1. B33 ZrNi (Cmcm), (110) surface, 9.4 Å film: DFT-PBE work function 2.95 eV
2. MnPS3 (manganese phosphorus trisulfide) (C2/m, no. 12), sheet, 2L: DFT (LDA) (remark: not the ground state) work function 5.33 eV [measured: MnPS3 (layered MPS3 structure, C2/m): work function = 5.45 eV (few layers, 13 layers, (001) face, ARPES secondary electron cutoff)]
3. MnPtSb, (110) film, approximately 11 Å thick, with Sc on the outermost Mn sites: DFT-PBE work function 3.99 eV
4. tetragonal tungsten disilicide (I4/mmm, no. 139), (110) facet, 6.8 Å thick: DFT-PBE work function 4.34 eV [measured: WSi2 (I4/mmm): work function = 4.7 eV (approximate mid-value of reported values)]
5. NbWSi4 (P21/m), (010) surface, 9.1 Å film: DFT-PBE work function 4.08 eV
6. β-gold monoselenide, (010) facet, 7.5 Å thick: DFT-PBE work function 4.77 eV
7. orthorhombic tungsten ditelluride, sheet, 2L: vdW-DF2 work function 4.60 eV [measured: WTe2 (Pmn21): work function = 4.9 eV ((001) face, laser ARPES)]
8. PdNiGe2 (Pmn2_1, no. 31), (100) facet, 3.5 Å thick: DFT-PBE work function 4.78 eV